First-principles data

Q: What does bond-order (force field) give for triclinic ZnCd₃Te₄ (P1)?
A: The enthalpy of mixing ΔH_mix from the I4/m end members ZnTe and CdTe is 27.86 meV per atom.

Task: estimate the r2SCAN+SOC result for the (11-20) trigonal BaMgZn₂Ga₂ surface (P-3m1) (d_slab = 8.8 Å).
Answer: density of electronic states g(E) within roughly 0.2 eV on either side of the Fermi level 0.502 states/eV per atom

Task: estimate the PBEsol+DMFT result for a two-dimensional (2D) nanosheet of monoclinic NiS₂ (P2₁/c) (number of layers: 1).
Answer: largest persistent d-electron local moment in the paramagnet 0.012 μ_B and largest unscreened (instantaneous) d-shell local moment 0.953 μ_B

Task: estimate the MACE-MPA-0 (machine-learned potential) result for a neutral missing Ga atom in trigonal ZrAuGa (P3m1) (54 atoms per supercell, pure elements as reference).
Answer: E_f 2.07 eV

Task: estimate the MACE-MPA-0 (machine-learned potential) result for rhombohedral InB₄N₄P (R3m) (remark: doubtful: it relaxed to a cell whose proportions differ from the given one's by over 8%).
Answer: formation energy per atom -0.25 eV per atom

Q: What does DFT (LDA) give for substitutional Si on the Ga site (site 1 of 2) in orthorhombic Ga₃AlP₄ (C222₁) (site fraction 1/12) (remark: doubtful: it includes the strain energy of another functional's geometry)?
A: The substitutional energy is 1.34 eV.

Q: What does HISS give for the (001) tetragonal InP surface (P4₂/mnm) (d_slab = 14.6 Å)?
A: The electron affinity χ is 3.99 eV.
In experiments on InP (zincblende, F-43m), the electron affinity is 4.37 eV.

Q: What does DFT (PBEsol) give for a (001) slab of La₂SnO (thickness: approx. 9 Å, indexing: ordered cell, substitution: Lu for outermost La)?
A: The work function Φ is 3.95 eV.

Q: What does optB88-vdW give for tetragonal Ti₂Ge (P4/nmm)?
A: The calculated electronic band gap is 0.00 eV.

Q: What does r2SCAN+SOC give for substitutional Sb on the Si site in tetragonal LaCu₂GeSi (I4mm) (site fraction 1/5)?
A: The density of electronic states g(E) within roughly 0.4 eV on either side of the Fermi level is 0.240 states/eV per atom.

Task: estimate the BEEF-vdW result for substitutional Ta on the Sn site in cubic SnO₂ (Pa-3) (site fraction 1/8) (remark: doubtful: it includes the strain energy of another functional's geometry).
Answer: substitutional energy -3.19 eV

Q: What does HISS give for the (010) monoclinic Pb₃CdSnTe₅ surface (Cm) (d_slab = 9.0 Å) (remark: doubtful: it includes the strain energy of another functional's geometry)?
A: The surface energy per unit area is 0.17 J/m2.

Q: What does DFT (r2SCAN) give for the (001) scheelite-type ScVO₄ surface (d_slab = 7.9 Å)?
A: The calculated electronic band gap is 2.76 eV.
Experimentally, bulk ScVO4 (I41/amd) has an optical gap of 3.49 eV (77 K, lowest band of the luminescence excitation spectrum).

Task: estimate the HSE12s result for Sb substituting for S (site 1 of 4) in Nb2MoVS8 (P-6m2) (12.5% Sb).
Answer: M_tot per cell 1.743 μ_B and max. atomic spin moment m_s 1.219 μ_B

Task: estimate the DFT (PBEsol) result for hexagonal W₂MoCrC₄ (P-62m).
Answer: D_calc 11.94 g cm⁻³, average distance from each atom to its closest neighbor 2.120 Å, a 4.941 Å, lattice parameter c 11.12 Å and average distance between C and its 6 nearest neighbours 2.156 Å

Q: What does TASK give for the (001) scheelite CeNbO₄ surface (d_slab = 11.2 Å)?
A: The net spin moment is 0.17 μB/atom.

Q: What does DFT (PBEsol) give for a neutral Mg vacancy in SrMgZnGe2 (I-4m2) (25-atom cell, from the pure elements)?
A: The E_f is 0.78 eV.

Task: estimate the MS2 result for orthorhombic CsPS₃ (Immm).
Answer: V/N 32.2 Å³ per atom

Task: estimate the rVV10 result for monoclinic Ta₄Se₅S₃ (Cm).
Answer: density of electronic states g(E) within roughly 0.4 eV on either side of the Fermi level 0.495 states/eV per atom, G_VRH 20.64 GPa, Hill-averaged Young's modulus 53.24 GPa, maximum zone-centre vibrational frequency of the computational cell 324.1 cm-1, enthalpy of mixing ΔH_mix from the R-3m end members TaSe₂ and TaS₂ 0.034 meV per atom and ν_VRH 0.290

Task: estimate the DFT (LDA) result for a two-dimensional (2D) nanosheet of Janus SnSSe (P3m1) (number of layers: 1) (remark: doubtful).
Answer: ionization energy 6.55 eV

Q: What does DFT (PBEsol) give for rhombohedral Zn₂AlGa₃Se₈ (R-3m)?
A: The formation energy per atom is -0.57 eV per atom.

Task: estimate the AM05 result for substitutional Cd on the Sn site (site 1 of 3) in tetragonal Ba₂Pt₃AgSn₄ (P-4m2) (site fraction 1/16).
Answer: density of electronic states g(E) within roughly 0.4 eV on either side of the Fermi level 0.525 states/eV per atom

Q: What does TM give for substitutional Bi on the Si site (next to 5 Si, 4 Ta and 1 W) in monoclinic TaWSi₄ (C2/m) (site fraction 1/24)?
A: The density of electronic states g(E) within roughly 0.4 eV on either side of the Fermi level is 0.245 states/eV per atom.

Q: What does r2SCAN+D3(BJ)-ATM give for a neutral missing Ta atom in tetragonal KTaN₂ (I-42d) (32 atoms per supercell, pure elements as reference)?
A: The E_f is 14.17 eV.

Q: What does BEEF-vdW give for monoclinic InGa₅S₈ (P2/m)?
A: The density of electronic states g(E) within roughly 0.4 eV on either side of the Fermi level is 0.213 states/eV per atom and the enthalpy of mixing ΔH_mix from the R-3m end members In₃S₄ and Ga₃S₄ is 11.40 meV per atom.

Task: estimate the DFT (PBEsol) result for the (010) surface of MnFe4Ni (Amm2) (5.7 Å film).
Answer: net spin moment 2.16 μB/atom

Task: estimate the DFT (PBEsol) result for the (11-20) trigonal SrMg₂F₆ surface (P-31m) (d_slab = 10.5 Å).
Answer: average distance from each atom to its closest neighbor 2.005 Å, film thickness measured between the outermost atomic centers 9.596 Å and separation of the closest pair of atoms 1.893 Å

Q: What does DFT (PBEsol) give for a two-dimensional (2D) nanosheet of AgBSe₂?
A: The ionization energy is 5.54 eV.

Task: estimate the DFT (r2SCAN) result for Ba substituting for Ra in Ra2YOsO6 (Fm-3m) (1 in 8) (remark: not the ground state).
Answer: a 8.450 Å, mean distance between the dopant and its 12 nearest neighbours 2.972 Å and lattice volume change on a per-atom basis -0.399 %

Task: estimate the evGW@r2SCAN result for Se substituting for S (site 2 of 3) in La3AgSnS7 (P63) (1 in 14).
Answer: calculated widest band gap in the vicinity of the Fermi level 4.052 eV and calculated gap between the highest occupied and lowest unoccupied levels 4.052 eV

Q: What does DFT (PBEsol) give for a neutral Pd vacancy in HfRhPdSn (F-43m) (32-atom cell, from the pure elements)?
A: The E_f is 0.82 eV.

Task: estimate the PBEsol+SOC result for a neutral missing P atom in rhombohedral Mg₂Fe₃P (R-3m) (24-atom simulation cell) (remark: not the ground state).
Answer: density of electronic states g(E) within roughly 0.4 eV on either side of the Fermi level 0.907 states/eV per atom, M_tot per cell 22.89 μ_B, max. atomic spin moment m_s 2.195 μ_B and magnitude of the largest atomic orbital magnetic moment 0.073 μ_B